Calculated properties

* tetragonal MgBeGe2As4 in I-4, #82, cell parameters taken from MgBeGe2P4: HSE06 calculated bandgap 1.49 eV
* rhombohedral SrLa2PbO6 in R-3, #148, cell parameters taken from SrLa2SnO6: HSE06 calculated bandgap 4.39 eV
* orthorhombic HfSnO4 in Cmmm, #65: DSH calculated bandgap 5.21 eV
* tetragonal Pd2AgSn in P4/mmm, #123: vdW-DF3-opt2 calculated bandgap 0.00 eV
* cubic ZrIr2Zn in Fm-3m, #225, cell parameters taken from ZrCu2Zn: HSEsol calculated bandgap 0.00 eV
* tetragonal ScBiV2O8 in I-4m2, #119: GW (G0W0 from PBE) calculated bandgap 3.90 eV
* rhombohedral Hg7Se6Te in R3m, #160, at a pressure of 1.5 GPa: HSE12 calculated bandgap 0.00 eV
* cubic RbLi2As in Fm-3m, #225: HSE06 calculated bandgap 2.11 eV
* pyrite-type MgSe2: DD-PBE0 calculated bandgap 2.55 eV
* trigonal ordered GaP0.25As0.75 in P3m1, #156: HISS calculated bandgap 1.80 eV [expt.: GaP0.25As0.75 (alloy, F-43m): band gap = 1.72 eV (film, photoluminescence)]
* Cs2O8IBr in I-4m2, +1.5% biaxial strain in the (001) plane: PBEsol calculated bandgap 2.53 eV
* tetragonal NbMoN in P4/nmm, #129, +2% (001) biaxial strain, out-of-plane dimension fixed: HSE06 calculated bandgap 0.00 eV
* rhombohedral MgSc2SnO6 in R3, #146, at a pressure of 8 GPa: HSE06 calculated bandgap 5.89 eV
* tetragonal ordered ZrIn0.5Al0.5 in P4/mmm, #123: TPSS calculated bandgap 0.00 eV
* CaMgGe in P63mc: rMS-RPBEl calculated bandgap 0.00 eV
* tetragonal Ga4GeO4 in I-4, #82: r2SCAN+D3(BJ)-ATM calculated bandgap 1.13 eV
* zinc-blende ZnS: evGW0@r2SCAN calculated bandgap 3.76 eV [expt.: band gap = 3.54 eV (sphalerite, 298 K)]
* tetragonal GeSe2 in P41212, #92: r2SCAN50+SOC calculated bandgap 4.30 eV [expt.: GeSe2 (P21/c): band gap = 2.74 eV (at an unstated temperature)]
* BeHgZnS3 in Imm2: DSH calculated bandgap 2.84 eV
* cubic Ta3Ru in Pm-3n, #223: WC calculated bandgap 0.00 eV
* brannerite-type MnV2O6 in C2/m: GW (G0W0 from r2SCAN) calculated bandgap 1.75 eV [expt.: band gap = 1.31 eV (powder, diffuse reflectance)]
* tetragonal MnCu2Ga in P4/mmm, #123: PBEsol (remark: not the ground state) calculated bandgap 0.00 eV
* tetragonal Mg2ZnCdTe4 in I-4, #82: DSH calculated bandgap 3.00 eV
* tetragonal MgO in P42/mnm, #136: PBEsol+D3(BJ) calculated bandgap 3.32 eV [expt.: MgO (cubic, Fm-3m): band gap = 7.5 eV]
* orthorhombic SrPbTi2O6 in Pmm2, #25, cell parameters taken from CaPbTi2O6: LAK calculated bandgap 2.94 eV [expt.: Pb0.5Sr0.5TiO3 (alloy): optical gap = 3.55 eV (film)]
* ZnHg2Te3 in I-4m2: PBEsol calculated bandgap 0.00 eV
* tetragonal ScAl4P5 in I-4, #82: HISS calculated bandgap 2.78 eV
* tetragonal Rb4KAgTe2H2 in I4/mmm, #139: HISS+SOC calculated bandgap 1.66 eV
* MgHf2Zn in P4mm: r2SCAN+SOC calculated bandgap 0.00 eV
* orthorhombic Cd2SnO4 in Pbam, #55, (100) plane strained biaxially by -1.2%: HSE06 calculated bandgap 2.13 eV
* hexagonal LaPt3Al2 in P6/mmm, #191: HSE12s calculated bandgap 0.00 eV
* tetragonal Pb5SSe3Te in I4mm, #107: HSE06 calculated bandgap 0.82 eV